Computed values

| formula | space group | system | method | remark | result | expt. |
|---|---|---|---|---|---|---|
| cubic Sr₂CrPbO₆ | Fm3̄m | - | SevenNet-0 (machine-learned potential) | without LO-TO splitting | top zone-centre optical mode 604 cm⁻¹ | - |
| ilmenite-type ZnSnO3 | R-3 | - | SCAN | doubtful: it includes the strain energy of another functional's geometry | ΔE (vs. R32 phase) -4.11 meV atom⁻¹ | - |
| MgAg5P | P4/mmm | - | PET-OMat-S (machine-learned potential) | without LO-TO splitting | top zone-centre optical mode 211 cm⁻¹ | - |
| TiTaWVC2 | Pm | +1.5% uniaxial strain along [100] | DFT (r2SCAN) | - | distance from vanadium to the furthest atom in its first coordination sphere 2.111 angstrom; mean transverse strain ε_trans -0.315 % | - |
| tetragonal LiBiPb₂O₆ | P4/mmm | - | DFT (r2SCAN) | - | ΔE_f -0.90 eV atom⁻¹ | - |
| hexagonal LiMg₇ | P6̄m2 | (0001) in-plane biaxial strain of +1%, no out-of-plane cell relaxation | MEAM (force field) | without LO-TO splitting | top zone-centre optical mode 240 cm⁻¹ | - |
| wurtzite GaP | P63mc | - | AM05 | - | volume per atom 20.1 Å³ per atom | GaP (F-43m): volume 20.24 Å³/atom (diffraction) |
| wurtzite aluminum arsenide | P6₃mc | under biaxial strain of +3% in the (0001) plane | PBE+D3(BJ) | without LO-TO splitting | top zone-centre optical mode 351 cm⁻¹ | unstrained AlAs (zinc blende, F-43m): highest zone-centre phonon 363 cm⁻¹ (Raman) |
| Sn2SiC | R3m | at 4 GPa | rVV10 | - | calculated energy gap 0.00 eV | - |
| cubic Li₃Hg | Fm3̄m | under biaxial strain of +1.6% in the (110) plane | DFT (PBEsol) | - | ρ 5.277 g/cm³; mean nearest-neighbor separation 2.801 angstrom; minimum first-shell coordination distance d_min of Hg 2.804 angstrom; distance from mercury to the furthest atom in its first coordination sphere 2.853 angstrom; out-of-plane strain normal to (110) -1.252 % | - |
| orthorhombic Nb₂GeS | Imm2 | - | DFT (PBEsol) | - | average electron speed at the Fermi level 3.363 10⁵ m/s | - |
| tetragonal Ba₃HfTi₂O₉ | P4mm | under biaxial strain of -2.4% in the (001) plane | DFT (PBE) | doubtful | strain energy per atom 11.53 meV atom⁻¹ | - |
| 3C-silver | - | - | DFT (r2SCAN) | - | bulk modulus K 105 GPa | bulk modulus 103.6 GPa |
| trigonal ordered In₀.₇₅Ga₀.₂₅Se | P3m1 | under biaxial strain of -1% in the (0001) plane | PBE+D3(BJ) | without LO-TO splitting | top zone-centre optical mode 261 cm⁻¹ | - |
| monoclinic FeCoPt₂B₄ | Pm | under biaxial strain of -0.8% in the (100) plane | DFT-LDA | - | strain energy per atom 1.271 meV atom⁻¹; mean biaxial stress (tension positive) -2.947 GPa | - |
| β-manganese dioxide | P4₂/mnm | - | DFT-LDA | not the ground state; doubtful: it includes the strain energy of another functional's geometry | ΔE (vs. Pnma phase) -18.05 meV atom⁻¹ | - |
| hexagonal ordered Ta₀.₅Nb₀.₅N | P6̄m2 | -1% uniaxial strain parallel to [0001] | DFT (PBE) | - | volume per atom 10.8 Å³ per atom | - |
| La2ScGaO6 | Fm-3m | - | DFT (PBEsol) | - | ΔE_f -3.10 eV atom⁻¹ | - |
| tetragonal bismuth (Bi) | P4/nmm | - | PET-OMat-S (machine-learned potential) | - | volume per atom 35.1 Å³ per atom | Bi (R-3m): volume 35.39 Å³/atom (diffraction) |
| trigonal RuCoNiAl₆ | P3m1 | - | DFT (PBEsol) | - | density of states within about 0.2 eV of the Fermi energy 0.513 states/eV per atom | - |
| monoclinic Hf₂TiGeO₈ | Cm | under biaxial strain of -0.5% in the (001) plane | DFT (r2SCAN) | - | unit cell dimension a 12.48 angstrom; lattice parameter b 3.828 angstrom; c lattice constant 6.753 angstrom; ρ 6.517 g/cm³; mean nearest-neighbor separation 1.892 angstrom; minimum first-shell coordination distance d_min of O 1.743 angstrom | - |
| rhombohedral Bi₂AlFeO₆ | R3 | -3% uniaxial strain parallel to [0001] | WC | not the ground state | magnetization M 0.50 Bohr magnetons per atom | - |
| orthorhombic Ta₂Nb₃C₂N₃ | Amm2 | - | SevenNet-0 (machine-learned potential) | without LO-TO splitting | top zone-centre optical mode 597 cm⁻¹ | - |
| W5Co2MnNi2 | P4/mmm | - | DFT (PBEsol) | - | ρ 15.45 g/cm³; mean nearest-neighbor separation 2.573 angstrom; unit cell dimension a 3.139 angstrom; c lattice constant 13.20 angstrom; average of the 14 shortest interatomic distances from the W site 2.750 angstrom | - |